LaGaF6 (Fm-3m, No. 225) by HSE06 -> volume 18.8 Å³/atom
ZrCo4Sn (F-43m) by MACE-MPA-0 (machine-learned potential) -> volume 13.7 Å³/atom
Hf3Sn (Pm-3m, No. 221) by r2SCAN -> volume 21.5 Å³/atom
Sc3AlO (Pmmm) by rev-vdW-DF2 -> volume 17.0 Å³/atom
Al3PAsSb (Cm, No. 8) by r2SCAN -> volume 24.1 Å³/atom
CaSn2 (P-3m1, No. 164) by SG4 -> volume 29.3 Å³/atom
MgCdTe2 (R3m, No. 160), -1% uniaxial strain parallel to [0001] by r2SCAN -> volume 34.3 Å³/atom
K3AuSeS (R3c, No. 161) by r2SCAN+D3(BJ) -> volume 32.3 Å³/atom
TiAu3 (Fmmm, No. 69) by HSE03 -> volume 17.0 Å³/atom
L12 Mn3Ge, +2.4% uniaxial strain parallel to [001] by SCAN+rVV10 -> volume 13.0 Å³/atom
AlSiCN (P3m1), +2.4% biaxial strain in the (0001) plane by PBEsol -> volume 10.8 Å³/atom
BaSrCu2Ga2 (P-3m1, No. 164) by MACE-MPA-0 (machine-learned potential) -> volume 26.2 Å³/atom
Hf5Zr3S4 (Cm) by PBEsol -> volume 19.1 Å³/atom
HfTiRuPtSb2 (Cc), +2.4% uniaxial strain along [010] by r2SCAN -> volume 20.4 Å³/atom
Cu2ZnI4 (I-42m, No. 121) by PBEsol -> volume 29.8 Å³/atom
tiemannite (mercury selenide), -1.5% uniaxial strain parallel to [111] by PBEsol -> volume 28.9 Å³/atom; vs expt.: unstrained HgSe (F-43m): volume 28.07 Å³/atom (diffraction)
ZrNiSi (I4/mmm, No. 139) by PBEsol -> volume 14.8 Å³/atom
La2ZrScGe2 (Immm), at 8 GPa by r2SCAN+D3(BJ)-ATM -> volume 22.9 Å³/atom
CoNi2AgAl4 (P4/mmm) by SCAN -> volume 12.4 Å³/atom
ZnCdSe2 (P3m1, No. 156), 3/3 superlattice by Stillinger-Weber (force field) -> volume 25.1 Å³/atom
MgZnSe2 (P3m1, No. 156), -3% uniaxial strain parallel to [0001] by PBEsol -> volume 23.9 Å³/atom
AuPt2Zn (I-4m2, No. 119), (001) plane strained biaxially by -3% by PBEsol -> volume 14.9 Å³/atom
GeSi3 (Pmma, No. 51), -1% uniaxial strain parallel to [100] by r2SCAN -> volume 20.6 Å³/atom
B5As2Sb3 (Imm2, No. 44) by r2SCAN -> volume 16.3 Å³/atom
Sn2GeSi7 (Imm2, No. 44) by r2SCAN -> volume 22.9 Å³/atom
scandium digermanide (Cmcm, No. 63), +3.6% uniaxial strain parallel to [001] by HISS -> volume 18.5 Å³/atom
Al3As2Sb (I-4m2, No. 119), (001) plane strained biaxially by -1.5% by r2SCAN -> volume 24.6 Å³/atom
Sn5GeSi3C (Cm, No. 8) by SG4 -> volume 24.4 Å³/atom
MgSc2In (Fm-3m, No. 225) by TPSS -> volume 22.1 Å³/atom
orthorhombic cesium lead bromide by PBEsol -> volume 36.7 Å³/atom; vs expt.: volume 39.83 Å³/atom (diffraction)
gamma-magnesium orthogermanate, +2.4% uniaxial strain parallel to [001] by PBEsol -> volume 10.2 Å³/atom; vs expt.: unstrained Mg2GeO4 (Fd-3m): volume 10.01 Å³/atom (diffraction)
MgAlGaSnAs4 (I-4, No. 82) by r2SCAN+D3(BJ) -> volume 24.7 Å³/atom